DFT results

triclinic Li2BaSiS3Se (P1, no. 1)
functional: DFT (r2SCAN)
onset of strong absorption (10 per μm): 4.351 eV
reflectance at 589 nm: 15.31 %
refractive index at 589 nm: 2.286
extinction coefficient at 589 nm: 0.000
refractive index at 193 nm: 2.584
extinction coefficient at 193 nm: 1.487

Ga2Te3, 2D sheet, on the lattice of Sb2Te3
functional: PBEsol+D3
electron affinity: 4.91 eV

Li3AgCl4 (R3m)
functional: PET-MAD-S 1.6+D3(BJ) (machine-learned potential)
volume: 21.4 Å³ per atom

tetragonal UGeS (I4/mmm, no. 139)
functional: DFT (r2SCAN)
density of states within about 0.2 eV of the Fermi level: 1.015 states/eV per atom
spin polarisation near the Fermi level: 85.39 %
largest spin moment on one atom: 2.151 μB
experiment: UGeS (P4/nmm): ordered moment 1.26 μB (for U, 4 K, neutron powder diffraction)

triclinic C22H24Te4 (P-1, no. 2)
functional: r2SCAN+D3(BJ)
density: 2.338 g/cm³
mean distance to the nearest neighbour: 1.233 Å
lattice constant a: 6.896 Å
lattice constant b: 9.699 Å
lattice constant c: 17.07 Å
mean distance from the Te site to its 2 nearest neighbours: 2.102 Å

CaCu2Sn2 (Cmcm)
functional: SevenNet-0 (machine-learned potential)
formation energy: -0.31 eV per atom

TaSn2Pt2Se10 (P-3m1)
functional: SCAN+rVV10
density of states within about 0.4 eV of the Fermi level: 0.195 states/eV per atom

orthorhombic Sn2Rh (Cmce, no. 64), -2% uniaxial strain along [100]
functional: HSE12
energy relative to the unstrained cell: 4.091 meV/atom
uniaxial stress, positive in tension: -3.054 GPa